First-principles data

SiO2 (P6322), at 4 GPa by BLYP -> computed minimum direct band gap 5.640 eV; vs expt.: SiO2 (P42/mnm) at ambient pressure: optical gap = 8.75 eV (single crystal, 290 K, optical absorption threshold)